In experiments on Ga2AlN3 (alloy, P63mc), the band gap is 4.09 eV (film, photoluminescence peak).
Q: What does RS-DDH give for Ga2AlN3 (Cc)?
A: The theoretical largest eigenvalue gap in the neighborhood of the Fermi level is 4.325 eV and the theoretical gap between the highest occupied and lowest unoccupied levels is 4.325 eV.

Q: What does MS1 give for GaIn2BP4 (Pm, No. 6)?
A: The theoretical largest eigenvalue gap in the neighborhood of the Fermi level is 0.660 eV and the theoretical gap between the highest occupied and lowest unoccupied levels is 0.660 eV.